Simulation summary

Compound; Space group; System; Functional; Result; measured
Y2MgP2Br2; R3m, rhombohedral; -; TPSS; electron effective mass 0.40 electron masses; -
zeta-Fe2N-type ditungsten carbide; -; (001) in-plane biaxial strain of -2.4%, no out-of-plane cell relaxation; DFT-PBE; "density of states within about 0.4 eV of the Fermi level 0.455 states/eV per atom; energy relative to the unstrained cell 38.51 meV/atom; mean in-plane stress, positive in tension -21.45 GPa"; -
MgZn4O5; I-4, tetragonal; -; DFT-PBEsol; calculated band gap 1.10 eV; Mg0.2Zn0.8O (wurtzite, P63mc): band gap = 3.58 eV (film, 300 K, UV-Vis transmittance and reflectance)
Hf2Nb2CN3; R-3m, rhombohedral; -; DFT (r2SCAN); density of states within about 0.2 eV of the Fermi level 0.326 states/eV per atom; -
Li7TaO6; R3, rhombohedral; +1.5% equibiaxial strain in (0001); HSE06@PBE; calculated band gap 6.27 eV; -
Ba2ZrSnO6; P4/mmm, tetragonal; [100] axis strained uniaxially by -0.5%; WC; "hole mass (harmonic mean over directions) 1.354 m_e; energy relative to the unstrained cell 0.308 meV/atom; uniaxial stress, positive in tension -1.376 GPa"; -
SnGeSe4; I-4, tetragonal; -; MACE-MPA-0 (machine-learned potential); volume 30.9 Å³ per atom; -
MgCdTe2; P4/mmm, tetragonal; [001] axis strained uniaxially by -1%; revPBE; "density of states within about 0.2 eV of the Fermi level 0.219 states/eV per atom; mean Fermi velocity 4.404 10⁵ m/s"; -
PdCoSe2; R-3m; -1.2% biaxial strain in the (0001) plane; PET-OMat-S (machine-learned potential); "energy relative to the unstrained cell 1.594 meV/atom; mean in-plane stress, positive in tension -1.207 GPa"; -
tin; Pm-3m, cubic; -; DFT (LDA); volume 26.9 Å³ per atom; Sn (I41/amd): volume = 27.06 Å³/atom (298 K, diffraction)
Pd3IrPt2Ge3; Pm; +1.5% biaxial strain in the (010) plane; DFT (r2SCAN); volume 15.5 Å³ per atom; -
WMo; Pmm2, orthorhombic; [010] axis strained uniaxially by +1.2%; rev-vdW-DF2; calculated band gap 0.00 eV; -
Ba2LaNbO6; C2/m, monoclinic; -1.2% equibiaxial strain in (001); PW91; calculated band gap 3.10 eV; -
α-tantalum; -; -; DFT (r2SCAN); "density of states within about 0.2 eV of the Fermi level 1.256 states/eV per atom; mean Fermi velocity 6.176 10⁵ m/s"; -
Cu2CN2; I4/mmm; -2.25% biaxial strain in the (100) plane, other dimensions held; GW (G₀W₀@PBE); calculated smallest direct gap 2.035 eV; -
hcp silver; P63/mmc, hexagonal; -; EAM (force field); volume 17.0 Å³ per atom; volume = 17.81 Å³/atom (diffraction)